Simulation summary

[r2SCAN] As2Ru2Sr in I4/mmm: V/N = 19.9 Å3/atom
[r2SCAN] MgTa2O4 in Pnnm: V/N = 11.1 Å3/atom
[r2SCAN] MoSi4Ti in Cmmm: V/N = 13.7 Å3/atom
[r2SCAN] BeSiTeZr2 in P-6m2: V/N = 18.4 Å3/atom
[r2SCAN] ScH3 in R-3c: V/N = 11.4 Å3/atom
[r2SCAN] F2InNb2O4 in I41/amd: V/N = 16.5 Å3/atom
[r2SCAN] ordered Ga0.4Al0.6 in R-3m: V/N = 16.6 Å3/atom
[r2SCAN] Ta3W2B12 in Immm: V/N = 9.2 Å3/atom
[HSE06] Ge4MoRu in Cm: V/N = 15.9 Å3/atom
[optB86b-vdW] Pb2Sr in P-3m1: V/N = 34.5 Å3/atom
[r2SCAN] Bi3O7Te in C2221: V/N = 15.3 Å3/atom
[vdW-DF-cx] GaKTe2 in C2/c: V/N = 35.1 Å3/atom
[r2SCAN] BCu2GaSe4 in I-4: V/N = 19.3 Å3/atom
[r2SCAN] Gd2Po2O7 in Fd-3m: V/N = 14.9 Å3/atom
[r2SCAN] SnGeO4 in P2/c: V/N = 10.4 Å3/atom
[r2SCAN0] B2O4Sr in Pbcn: V/N = 12.2 Å3/atom; vs experimental value: volume 12.26 Å³/atom (293 K, diffraction)